With PBE+D3(BJ), we obtain for GeO2 (Fm-3m) a calculated E_g of 0.00 eV. In the lab, GeO2 (rutile, P42/mnm) shows a band gap of 4.68 eV (10 K, optical absorption). Calculations on GeSiO₄ (P2₁, #4) (on the lattice of SnSiO4) with DFT-r2SCAN yield a calculated E_g of 4.60 eV. Calculations on Ni₄SiGe (P-6m2, #187) (on the lattice of Ir4SiGe) with DFT-PBE yield a calculated E_g of 0.00 eV. Calculations on AlGaAs₂ (P-4m2, #115) (on the lattice of GaAlP2) with DFT-HSE06 yield a calculated E_g of 1.91 eV.